| crystal | symmetry | case | measured | theory | remark | result |
|---|---|---|---|---|---|---|
| cubic Al1 Fe2 Mo1 | Fm3̄m, No. 225 | - | - | PET-OMat-S (machine-learned potential) | not the ground state | volume 12.5 Å³/atom |
| monoclinic Al8 As5 P3 | Pm, No. 6 | uniaxial [001] strain of -3.6% | - | HSE06@PBE | - | theoretical smallest direct gap 1.849 eV |
| trigonal Mo3 Se1 Te7 W1 | P3m1, No. 156 | +3% [112̄0] uniaxial strain, lateral dimensions fixed | - | rev-vdW-DF2 | doubtful | energy relative to the unstrained cell 8.257 meV/atom |
| C40 CrSi2 | P6222 | +1% uniaxial strain along [0001] | CrSi2 (P6222): highest zone-centre phonon = 456 cm⁻¹ (the highest Raman-active mode, at 295 K, by Raman spectroscopy, on a single crystal) | DFT (PBEsol) | without LO-TO splitting | highest zone-center phonon 476 cm-1 |
| hcp yttrium | - | - | - | PBEsol+SOC | doubtful | mean Fermi velocity 2.608 10⁵ m/s |
| rock-salt indium nitride | - | - | InN (P63mc): volume = 15.39 Å³/atom (diffraction) | DFT (PBE) | - | volume 13.0 Å³/atom |
| wurtzite zinc selenide | P6₃mc, No. 186 | biaxially strained by -1% in the (0001) plane | unstrained ZnSe (wurtzite, P63mc): band gap = 2.8 eV | HSE06@PBE | - | theoretical smallest direct gap 2.444 eV |
| Sb4S3Te3 | C2/m | +1.5% biaxial strain in the (100) plane | - | MACE-MPA-0+D3(BJ) (machine-learned potential) | - | volume 29.0 Å³/atom |
| monoclinic Ge1 Mg3 O4 | Cm, No. 8 | at a pressure of 3 GPa | - | rev-vdW-DF2 | - | theoretical smallest direct gap 2.610 eV |
| tetragonal PZT 50/50 (Pb₂ZrTiO₆) | I4mm, No. 107 | +2% [100] uniaxial strain, lateral dimensions fixed | - | DFT (PBE) | - | energy relative to the unstrained cell 3.659 meV/atom; uniaxial stress, positive in tension 4.333 GPa |
| cubic Al1 As4 In3 | P4̄3m, No. 215 | - | - | DFT (PBEsol) | - | theoretical band gap 0.20 eV |
| tetragonal Nb1 O5 Ta1 | I4mm, No. 107 | - | - | r2SCAN meta-GGA | - | formation energy -2.86 eV/atom |